First-principles data

Task: estimate the HSE06+D3(BJ) result for a freestanding sheet of monoclinic SnZrS2Te2 in Pm (5-layer slab).
Answer: calculated bandgap energy 0.00 eV

Q: What does DFT (r2SCAN) give for a (100) surface slab of Zn2Mg2Ca3 (thickness: approx. 11 Å, indexing: ordered cell, substitution: In for outermost Mg)?
A: The calculated bandgap energy is 0.00 eV.

Task: estimate the BLYP result for the (111) surface of Tl2ReCl6 in Fm-3m (5.6 Å film) (remark: not the ground state).
Answer: calculated bandgap energy 0.86 eV

Q: What does HSE12 give for tetragonal Ni2PdIrSi2 in P4mm?
A: The calculated bandgap energy is 0.00 eV.

Task: estimate the hybrid DFT (HSE06) result for the (110) surface of Y5Pd4Ga in P4/mmm (9.8 Å film).
Answer: calculated bandgap energy 0.00 eV

Task: estimate the TM result for the tetragonal ZnNi2Sc(110) surface in P4/mmm (11.0 Å slab).
Answer: calculated bandgap energy 0.00 eV

Q: What does WC give for the orthorhombic Au3Sc(100) surface in Pmmn (7.2 Å slab)?
A: The calculated bandgap energy is 0.00 eV.

Q: What does DFT (r2SCAN) give for the (010) surface of Na2AuCoO4 in Amm2 (3.6 Å film) (remark: not the ground state)?
A: The calculated bandgap energy is 1.29 eV.

Q: What does hybrid DFT (HSE06) give for the orthorhombic AlNiLaMg(110) surface in Cmc21 (7.9 Å slab)?
A: The calculated bandgap energy is 0.00 eV.

Task: estimate the B3PW91 result for Ba3Sr3ZrO8 in C2/m.
Answer: calculated bandgap energy 4.71 eV

Q: What does DFT (r2SCAN) give for the hexagonal Zr2BTe(11-20) surface in P63/mmc (7.2 Å slab)?
A: The calculated bandgap energy is 0.00 eV.

Task: estimate the BLYP result for the (001) surface of AuBiAs in P213 (6.6 Å film).
Answer: calculated bandgap energy 0.20 eV

Task: estimate the hybrid DFT (HSE06) result for LaPdGaAl2 in Imm2.
Answer: calculated bandgap energy 0.00 eV

Task: estimate the hybrid DFT (HSE06) result for chalcopyrite InCuS2.
Answer: calculated bandgap energy 1.29 eV
In the lab, it shows a band gap of 1.53 eV (chalcopyrite).

Task: estimate the HISS result for the tetragonal ordered Mg0.2Hg0.4Zn0.4Se(100) surface in I-4m2 (4.2 Å slab).
Answer: calculated bandgap energy 2.83 eV

Q: What does MS-B86bl give for the trigonal Cu2Ni(0001) surface in P-3m1 (12.2 Å slab)?
A: The calculated bandgap energy is 0.00 eV.

Q: What does SCAN give for the (010) surface of KO3I in P21/m (12.7 Å film)?
A: The calculated bandgap energy is 3.73 eV.
In the lab, bulk KO3I (P1) shows an optical gap of 4.02 eV (single crystal, 298 K, optical absorption edge).

Task: estimate the DFT (r2SCAN) result for Ca2Ag3AuGe2S8 in P2.
Answer: calculated bandgap energy 1.08 eV

Q: What does hybrid DFT (HSE06) give for the hexagonal Al6FeGe2(10-10) surface in P-62m (5.8 Å slab)?
A: The calculated bandgap energy is 0.00 eV.

Task: estimate the hybrid DFT (HSE06) result for HgZn3SSe3 in Cm.
Answer: calculated bandgap energy 1.54 eV

Task: estimate the hybrid DFT (HSE06) result for tetragonal NiPd2Pt2Fe5 in P4mm.
Answer: calculated bandgap energy 0.00 eV

Task: estimate the hybrid DFT (HSE06) result for the tetragonal Al2Ti2Hf(100) surface in P4/mbm (7.4 Å slab).
Answer: calculated bandgap energy 0.00 eV

Q: What does DFT (r2SCAN) give for tetragonal Ga4Au4Pd3NiPt4 in I4mm?
A: The calculated bandgap energy is 0.00 eV.

Task: estimate the hybrid DFT (HSE06) result for orthorhombic NiIr2W3 in Amm2.
Answer: calculated bandgap energy 0.00 eV

Task: estimate the DFT (PBEsol) result for a (10-10) surface slab of GaCo3Mg2 (thickness: approx. 8 Å, indexing: ordered cell, substitution: Fe for outermost Co).
Answer: calculated bandgap energy 0.00 eV

Task: estimate the hybrid DFT (HSE06) result for a (001) surface slab of Al2NiPd6 (thickness ≈ 12 Å, indexed as {110} in the underlying tetragonal cell).
Answer: calculated bandgap energy 0.00 eV

Task: estimate the DFT (LDA) result for orthorhombic ScPO4 in Cmcm.
Answer: calculated bandgap energy 3.31 eV
Experimentally, ScPO4 (I41/amd) has an optical gap of 7.5 eV (powder, exciton peak in VUV luminescence excitation spectrum).

Q: What does hybrid DFT (HSE06) give for Sc2Mn3Cd4 in Fmmm?
A: The calculated bandgap energy is 0.00 eV.

Q: What does HSEsol give for CaMg2Bi2 in Fmmm (remark: doubtful: the gap is so narrow that the bands may be crossed or inverted)?
A: The calculated bandgap energy is 0.14 eV.

Q: What does hybrid DFT (HSE06) give for orthorhombic Ir5Cr in Cmmm?
A: The calculated bandgap energy is 0.00 eV.

Task: estimate the hybrid DFT (HSE06) result for tetragonal Mn2TaTi3 in P4/mmm.
Answer: calculated bandgap energy 0.00 eV

Q: What does DFT (r2SCAN) give for orthorhombic ordered CsK0.5Rb0.5As3 in Fmm2?
A: The calculated bandgap energy is 0.59 eV.